DFT results

Q: What does r²SCAN+D3(BJ) give for Rn [Im-3m]?
A: The volume is 67.8 Å³/atom.

Q: What does GGA-PBEsol give for FeAl [Pm-3m] (+4.5% shear strain between [001] and [110])?
A: The density of states within about 0.2 eV of the Fermi level is 1.109 states/eV per atom, the mean Fermi velocity is 3.116 10⁵ m/s, the spin polarisation near the Fermi level is -72.54 %, the largest spin moment on one atom is 0.703 μB, the energy relative to the unstrained cell is 10.96 meV/atom and the shear stress is 6.829 GPa.
Measurements on unstrained FeAl (Pm-3m) find an ordered moment of 0 μB (for Fe).

Task: estimate the GGA-PBEsol result for LiCrO2 [#12].
Answer: volume 8.5 Å³/atom
In the lab, LiCrO2 (R-3m) shows a volume of 8.76 Å³/atom (diffraction).

Q: What does WC give for TiPdSi2 [#123] ((001)-plane biaxial strain: +2%, cell clamped out of plane)?
A: The calculated band gap is 0.00 eV.

Q: What does PBEsol+SOC give for Co7Ni2 [#162]?
A: The density of states within about 0.2 eV of the Fermi level is 1.074 states/eV per atom, the largest spin moment on one atom is 1.689 μB and the largest orbital moment on one atom, in size is 0.070 μB.

Q: What does vdW-DF-cx give for Tl4MnPbF12 [R-3m] (at 6 GPa)?
A: The net moment is 0.17 μB/atom.

Q: What does DFT-LDA give for InF [Fm-3m]?
A: The calculated smallest direct gap is 0.429 eV.

Q: What does GGA-PBEsol give for wurtzite-derived ZnSiN2?
A: The volume is 10.3 Å³/atom.

Task: estimate the MACE-MPA-0 (machine-learned potential) result for SrHfSb2O8 [#164] (remark: without LO-TO splitting).
Answer: top optical phonon 887 cm-1

Task: estimate the SevenNet-l3i5 (machine-learned potential) result for MgAl2SnO6 [#146].
Answer: lowest optical phonon at the zone centre (negative if imaginary) 202.5 cm⁻¹

Q: What does GW (G0W0@HSE06) give for Ag4C4N4Te3S [#6] ((001)-plane biaxial strain: +4.5%, cell clamped out of plane)?
A: The calculated band gap is 3.33 eV.

Q: What does SevenNet-0 (machine-learned potential) give for Ta3Ru3GeSi2 [P-62m]?
A: The volume is 15.3 Å³/atom.

Q: What does GGA-PBEsol give for RuCo2Ni [#8] (biaxial ε∥ = +3%, (010) plane)?
A: The longest distance from Co to its first shell of neighbours is 2.601 Å and the strain normal to the (010) plane is -1.635 %.

Q: What does GGA-PBEsol give for WGa2OF5 [I4mm]?
A: The calculated band gap is 0.00 eV.

Task: estimate the GGA-PBEsol result for CrPd3 [#139] (7.5 GPa).
Answer: density of states within about 0.2 eV of the Fermi level 1.207 states/eV per atom, spin polarisation near the Fermi level 56.74 % and largest spin moment on one atom 2.508 μB

Q: What does GGA-PBEsol give for ScTiP2 [#166]?
A: The elastic constant C13 is 90.43 GPa, the elastic constant C33 is 194.6 GPa, the elastic constant C44 is 104.9 GPa, the Poisson's ratio (Hill average) is 0.246, the longitudinal speed of sound in a polycrystal is 7.600 km/s and the transverse speed of sound in a polycrystal is 4.410 km/s.

Task: estimate the PET-OMAD-S (machine-learned potential) result for Hf2In2C [#166].
Answer: elastic constant C44 31.59 GPa, Poisson's ratio (Hill average) 0.287, longitudinal speed of sound in a polycrystal 4.049 km/s, transverse speed of sound in a polycrystal 2.215 km/s and elastic Debye temperature 275.7 K

Q: What does GGA-PBEsol give for NaAgI6 [P-1] (-0.75% biaxial strain in the (001) plane) (remark: doubtful)?
A: The hole mass (harmonic mean over directions) is 0.253 m_e.

Task: estimate the PET-OMat-S+D3(BJ) (machine-learned potential) result for hexagonal SrNiO3 [P63/mmc] (+3% uniaxial strain along [1-100]).
Answer: volume 12.1 Å³/atom

Q: What does r²SCAN give for Au7Pb [Fm-3m] (remark: doubtful)?
A: The elastic Debye temperature is 104.5 K.

Q: What does r²SCAN+rVV10 give for Pb2ZrSnO6 [Pmm2] (remark: doubtful)?
A: The hole mass (harmonic mean over directions) is 0.989 m_e.

Task: estimate the PET-OMat-S (machine-learned potential) result for SnTe2 [Pnnm].
Answer: energy of formation -0.13 eV/atom

Task: estimate the GGA-PBEsol result for CsCuF6 [R-3] (+1.5% biaxial strain in the (10-10) plane).
Answer: energy relative to the unstrained cell -0.077 meV/atom and mean in-plane stress, positive in tension 0.384 GPa

Task: estimate the CHGNet 0.3.0 (machine-learned potential) result for cubic Na3SbSe4 [I-43m] (at 4.5 GPa).
Answer: volume 21.2 Å³/atom
Experiment gives Na3SbSe4 (I-43m) at ambient pressure a volume of 26.38 Å³/atom (diffraction).

Task: estimate the r²SCAN result for Zr3IrCoNiAl3 [#190].
Answer: density 7.534 g/cm³, mean distance to the nearest neighbour 2.595 Å, lattice constant a 7.036 Å and lattice constant c 6.832 Å

Q: What does GGA-PBEsol give for a 2D sheet of ordered W0.5Mo0.5O3?
A: The energy of formation is -2.04 eV/atom.

Q: What does PET-OMAD-S (machine-learned potential) give for Mg5RhCu [#123] (remark: without LO-TO splitting)?
A: The top optical phonon is 316 cm-1.

Task: estimate the GGA-PBEsol result for B7N3P3As [#44] (8 GPa).
Answer: volume 8.9 Å³/atom

Q: What does GGA-PBEsol give for Tl2CdPbS4 [#125]?
A: The energy relative to the I-42m order is 1.483 meV/atom.

Q: What does rVV10 give for CSe2 [#64] (0.5 GPa)?
A: The volume is 26.7 Å³/atom.

Q: What does HLE17 give for CsNaInBi [R3m]?
A: The calculated smallest direct gap is 0.980 eV.

Q: What does GGA-PBEsol give for CuZrF6 [#147]?
A: The net moment is 0.12 μB/atom.